First-principles data

With GFN1-xTB (tight binding), we obtain for rhombohedral graphite (carbon) (space group R-3m, no. 166) (-1% strain applied along the [11-20] axis) (remark: without LO-TO splitting) a top zone-centre optical mode of 1531 cm-1. In experiments on unstrained C (diamond, Fd-3m), the highest zone-centre phonon is 1332 cm⁻¹ (single crystal, Raman).
Calculations on BaSrHfS4 (space group P21/m, no. 11) with DFT (r2SCAN) (remark: without LO-TO splitting) yield a top zone-centre optical mode of 408 cm-1.
With PET-OMAD-S (machine-learned potential), we obtain for Al2B3P5 (space group Imm2) (remark: without LO-TO splitting) a top zone-centre optical mode of 724 cm-1.
With DFT (r2SCAN), we obtain for rhombohedral barium titanate (remark: without LO-TO splitting) a top zone-centre optical mode of 543 cm-1. Measurements on it find a highest zone-centre phonon of 522 cm⁻¹ (single crystal, Raman scattering).
With MACE-MPA-0 (machine-learned potential), we obtain for MgAgCu2 (space group I4/mmm, no. 139) (remark: without LO-TO splitting) a top zone-centre optical mode of 264 cm-1.
With DFT (PBEsol), we obtain for Cs2TeO3 (cesium tellurite) (space group P321, no. 150) (remark: without LO-TO splitting) a top zone-centre optical mode of 740 cm-1.
Calculations on TaNbCo4Al6 (space group I4/mmm, no. 139) with DFT (PBEsol) (remark: without LO-TO splitting) yield a top zone-centre optical mode of 394 cm-1.
Calculations on AlB2-type TiB2 (space group P6/mmm) (-2.25% uniaxial strain along [11-20], other dimensions held) with DFT (r2SCAN) (remark: without LO-TO splitting) yield a top zone-centre optical mode of 963 cm-1.
Calculations on Y2S2Te (space group Immm, no. 71) with DFT (PBEsol) (remark: without LO-TO splitting) yield a top zone-centre optical mode of 306 cm-1.
With PET-MAD-S 1.6 (machine-learned potential), we obtain for PtPd2Cd (space group P4/mmm, no. 123) (remark: without LO-TO splitting) a top zone-centre optical mode of 199 cm-1.
With SevenNet-0+D3(BJ) (machine-learned potential), we obtain for BaSiSe3 (space group C2/m) (remark: without LO-TO splitting) a top zone-centre optical mode of 421 cm-1.
With DFT (PBEsol), we obtain for BaZn3Si (space group R3m, no. 160) (remark: without LO-TO splitting) a top zone-centre optical mode of 268 cm-1.
Calculations on GaAl4As5 (space group Cm) with GFN1-xTB (tight binding) (remark: without LO-TO splitting) yield a top zone-centre optical mode of 350 cm-1.
Calculations on Cd3Mn2SeTe4 (space group I-4m2) with DFT (PBEsol) (remark: not the ground state; without LO-TO splitting) yield a top zone-centre optical mode of 202 cm-1.
With DFT (PBEsol), we obtain for WRu5 (space group P-62m, no. 189) (remark: without LO-TO splitting) a top zone-centre optical mode of 244 cm-1.
With DFT (PBEsol), we obtain for VRuPtAu (space group Pmmm, no. 47) (-1.5% (100) biaxial strain) (remark: without LO-TO splitting) a top zone-centre optical mode of 232 cm-1.
Calculations on Hf2TiS3Se3 (space group P3m1) with rVV10 (remark: without LO-TO splitting) yield a top zone-centre optical mode of 314 cm-1.
Calculations on Zr2S (space group P-3m1, no. 164) with HSE12s (remark: without LO-TO splitting) yield a top zone-centre optical mode of 375 cm-1.
With DFT (PBEsol), we obtain for HgBeZn2S2Se2 (space group P2, no. 3) ([001], [010] shear strain component = +3%) (remark: without LO-TO splitting) a top zone-centre optical mode of 481 cm-1.
Calculations on InGaAl4P6 (space group P3m1, no. 156) (-3% (0001) biaxial strain) with DFT (PBEsol) (remark: without LO-TO splitting) yield a top zone-centre optical mode of 486 cm-1.
With EAM (force field), we obtain for TiCu3 (space group Pmmn, no. 59) (-3% [010] uniaxial strain, lateral dimensions fixed) (remark: without LO-TO splitting) a top zone-centre optical mode of 302 cm-1.
Calculations on VGe (space group P213, no. 198) with HISS (remark: without LO-TO splitting) yield a top zone-centre optical mode of 350 cm-1.
Calculations on ScHf4Ti (space group Amm2, no. 38) (+1.2% (100) biaxial strain) with PET-OMat-S (machine-learned potential) (remark: without LO-TO splitting) yield a top zone-centre optical mode of 203 cm-1.
Calculations on Cu2MgGeS2Te2 (space group Fmm2, no. 42) (fixed Cu2CdGeS2Te2 cell) with SevenNet-l3i5 (machine-learned potential) (remark: without LO-TO splitting) yield a top zone-centre optical mode of 289 cm-1.